tetragonal SrTiO3 (I4/mcm), Ca substituting for Ti, 1 in 8 | r2SCAN meta-GGA | calculated widest gap near the Fermi level 2.333 eV | calculated gap between filled and empty levels 0.000 eV; vs lab value: undoped SrTiO3 (perovskite, I4/mcm): band gap = 3.26 eV (single crystal, 3 K, optical absorption)